trigonal Mg3Se2S in No. 164 by r2SCAN -> volume per atom 19.4 Å³/atom
orthorhombic K3Tl3Bi2 in No. 63 by r2SCAN -> volume per atom 38.2 Å³/atom
monoclinic Ta2NbTe6 in No. 12 by r2SCAN+rVV10 -> volume per atom 26.8 Å³/atom
Cu2SBr in I-42d by HSE06 -> volume per atom 20.8 Å³/atom
Sr3Ir2O7 in P2/c by r2SCAN -> volume per atom 13.2 Å³/atom
monoclinic GeNb2O6 in No. 15 by r2SCAN -> volume per atom 12.7 Å³/atom
triclinic LaBi3Ni4O12 in No. 1 by r2SCAN+U -> volume per atom 11.8 Å³/atom
BeAl2SiN4 in Pmn21 by r2SCAN -> volume per atom 9.4 Å³/atom
tetragonal Cu4CdZnSn2S8 in No. 111 by r2SCAN -> volume per atom 20.5 Å³/atom
cubic Zn8TeSe7 in No. 216 by r2SCAN -> volume per atom 23.4 Å³/atom
trigonal SrMg5Bi4 in No. 164 by r2SCAN+rVV10 -> volume per atom 29.6 Å³/atom
orthorhombic Na5Bi2 in No. 72 by r2SCAN -> volume per atom 30.2 Å³/atom
baddeleyite-type hafnium oxide by r2SCANh -> volume per atom 11.5 Å³/atom [observed: volume = 11.53 Å³/atom (diffraction)]
orthorhombic TaNb3C4 in No. 65 by r2SCAN -> volume per atom 11.2 Å³/atom
AlB2-type chromium diboride by r2SCAN -> volume per atom 7.8 Å³/atom [observed: volume = 7.82 Å³/atom (diffraction)]
HfZr3N in Pmn21 by r2SCAN -> volume per atom 19.2 Å³/atom
orthorhombic Pb7SiO16 in No. 71 by r2SCAN -> volume per atom 13.2 Å³/atom
cubic Ca6SnO8 in No. 225 by r2SCAN -> volume per atom 14.4 Å³/atom
monoclinic Li5BiS4 in No. 10 by r2SCAN+D4 -> volume per atom 17.9 Å³/atom
tetragonal CuHg2AlS4 in No. 82 by r2SCAN -> volume per atom 21.8 Å³/atom
rhombohedral Mn3CoSi4 in No. 146 by r2SCAN -> volume per atom 11.5 Å³/atom
tetragonal HgAl2S4 in No. 82 by r2SCAN+rVV10 -> volume per atom 22.3 Å³/atom [observed: volume = 22.07 Å³/atom (diffraction)]
cubic SnV2O7 in No. 205 by HSE06 -> volume per atom 16.8 Å³/atom
monoclinic Pd4AuBi in No. 12 by LDA -> volume per atom 16.0 Å³/atom